Q: What does optB86b-vdW give for B6O (R-3m)?
A: The calculated direct band gap is 1.97 eV.

Q: What does r²SCANh give for perovskite ScNdO<sub>3</sub> (remark: 4f levels left out)?
A: The calculated direct band gap is 5.88 eV.
Experiment gives ScNdO3 (Pnma) a band gap of 5.52 eV (film, ellipsometry).

Task: estimate the QSGW with the vertex result for clausthalite (PbSe) (on the r2SCAN+rVV10 structure).
Answer: calculated direct band gap 0.89 eV
Measurements on it find a smallest direct gap of 0.29 eV (rocksalt, 300 K).

Task: estimate the r²SCAN+rVV10 result for chalcopyrite AlAgS<sub>2</sub>.
Answer: calculated direct band gap 2.50 eV
In experiments on AlAgS2 (I-42d), the band gap is 3.19 eV (the energy of the direct band-edge exciton, at 300 K, by thermoreflectance spectroscopy, on a single crystal).

Q: What does vdW-DF-cx give for Fe<sub>2</sub>Se<sub>3</sub>O<sub>9</sub> (P6<sub>3</sub>/m, no. 176)?
A: The calculated direct band gap is 1.12 eV.

Q: What does r²SCAN0 give for β-CdP<sub>2</sub> (P4<sub>3</sub>2<sub>1</sub>2, no. 96)?
A: The calculated direct band gap is 3.06 eV.
As measured, it has a band gap of 2.02 eV (single crystal, 293 K).

Task: estimate the r²SCAN0 result for Bi<sub>7</sub>O<sub>5</sub>F<sub>11</sub> (C2, no. 5) (remark: it relaxed far from the starting structure).
Answer: calculated direct band gap 6.49 eV
In experiments on it, the band gap is 4.05 eV (UV-vis diffuse reflectance).

Q: What does DD-r²SCANH with spin-orbit coupling give for Ta<sub>2</sub>K<sub>3</sub>AsS<sub>11</sub> (Cc, no. 9) (on the r2SCAN structure)?
A: The calculated direct band gap is 3.43 eV.
As measured, it has an optical gap of 2.21 eV (powder, electronic absorption spectroscopy).

Q: What does HSE06, corrected for spin-orbit coupling give for SnCdP<sub>2</sub> chalcopyrite?
A: The calculated direct band gap is 1.16 eV.
In the lab, SnCdP2 (I-42d) shows a band gap of 1.14 eV.

Q: What does GGA-PBEsol give for tetragonal BiOI (P4/nmm, no. 129)?
A: The calculated direct band gap is 1.83 eV.
Measurements on it find a smallest direct gap of 1.94 eV (298 K, optical absorption).

Task: estimate the mBJ result for rocksalt BaSe (Fm-3m, no. 225) (on the r2SCAN+rVV10 structure).
Answer: calculated direct band gap 3.05 eV
When it is measured, the smallest direct gap is 3.66 eV (NaCl type, single crystal, 2 K, direct gap at X point).

Q: What does HSE give for chalcopyrite GaAgSe<sub>2</sub>?
A: The calculated direct band gap is 1.39 eV.
As measured, it has a band gap of 1.8 eV (chalcopyrite, 298 K, direct).

Q: What does DFT-LDA give for Hg<sub>3</sub>Cs<sub>2</sub>S<sub>4</sub> (Ibam, no. 72)?
A: The calculated direct band gap is 1.72 eV.
Experiment gives it an optical gap of 2.8 eV (roughly, at an unstated temperature).

Task: estimate the rev-vdW-DF2 result for Na<sub>2</sub>SiO<sub>3</sub> (Cmc2<sub>1</sub>, no. 36).
Answer: calculated direct band gap 4.19 eV

Task: estimate the HSE06+D3 result for Co<sub>2</sub>Na<sub>7</sub>O<sub>6</sub> (C2/c, no. 15).
Answer: calculated direct band gap 2.35 eV

Q: What does vdW-DF2 give for InBiBa<sub>2</sub>Se<sub>5</sub> (Cmc2<sub>1</sub>, no. 36)?
A: The calculated direct band gap is 0.88 eV.

Task: estimate the HISS result for SnAg<sub>2</sub>BaS<sub>4</sub> (I222, no. 23) (on the r2SCAN structure).
Answer: calculated direct band gap 2.31 eV

Q: What does optB88-vdW give for thio-LISICON Li<sub>4</sub>GeS<sub>4</sub>?
A: The calculated direct band gap is 2.45 eV.
Experimentally, Li4GeS4 (Pnma) has a band gap of 4.13 eV (orthorhombic).

Task: estimate the rVV10 result for Sn<sub>3</sub>NaK<sub>3</sub>Se<sub>8</sub> (P4/nbm, no. 125).
Answer: calculated direct band gap 1.11 eV

Q: What does r²SCANh give for chalcostibite CuSbS<sub>2</sub>?
A: The calculated direct band gap is 1.54 eV.
Experiment gives CuSbS2 (Pnma) a smallest direct gap of 1.45 eV (powder, diffuse reflectance).

Q: What does DD-RSH-CAM with spin-orbit coupling give for kesterite ZnCu<sub>2</sub>GeS<sub>4</sub> (I-4, no. 82) (on the r2SCAN structure)?
A: The calculated direct band gap is 2.42 eV.
Experimentally, it has a band gap of 2.07 eV (300 K, optical transmission).

Task: estimate the G0W0 from r²SCAN, plus r²SCAN's shift by spin-orbit coupling result for hexagonal AlYO<sub>3</sub> (on the r2SCAN structure).
Answer: calculated direct band gap 6.58 eV

Q: What does an optimally tuned hybrid with spin-orbit coupling give for LiSrAl3N4 (P-1) (on the r2SCAN structure)?
A: The calculated direct band gap is 4.98 eV.

Task: estimate the PBE0 result for bixbyite In<sub>2</sub>O<sub>3</sub> (Ia-3, no. 206).
Answer: calculated direct band gap 3.33 eV
As measured, In2O3 (Ia-3) has a band gap of 2.9 eV (bixbyite).

Q: What does HSE06+D3 give for Cs2Ba3(P2O7)2 (P212121)?
A: The calculated direct band gap is 6.77 eV.

Q: What does DD-RSH-CAM give for zincblende AlP (on the r2SCAN structure)?
A: The calculated direct band gap is 4.33 eV.
Measurements on AlP (F-43m) find a smallest direct gap of 3.62 eV (zincblende, 300 K, excitonic gap, photoluminescence).

Task: estimate the B3LYP result for brunogeierite (Fe<sub>2</sub>GeO<sub>4</sub>).
Answer: calculated direct band gap 2.45 eV
Experiment gives it an optical gap of 2.3 eV (spinel, single crystal, approximate, optical absorption edge).

Q: What does CAM-B3LYP give for TeI<sub>4</sub> (I4<sub>1</sub>/amd, no. 141) (on the r2SCAN+rVV10 structure)?
A: The calculated direct band gap is 4.62 eV.

Q: What does HSEsol give for cryolite-type YK<sub>3</sub>F<sub>6</sub> (P2<sub>1</sub>/c, no. 14)?
A: The calculated direct band gap is 8.84 eV.

Q: What does r²SCAN+D3 give for B<sub>6</sub>P (R-3m, no. 166)?
A: The calculated direct band gap is 2.75 eV.

Q: What does G0W0 from r²SCAN give for melilite-type CdSr<sub>2</sub>Ge<sub>2</sub>OS<sub>6</sub> (on the r2SCAN structure)?
A: The calculated direct band gap is 4.39 eV.
Measurements on CdSr2Ge2OS6 (P-421m) find a band gap of 2.95 eV (optical).

Q: What does RPBE give for BaCuB2O5 (C2)?
A: The calculated direct band gap is 1.02 eV.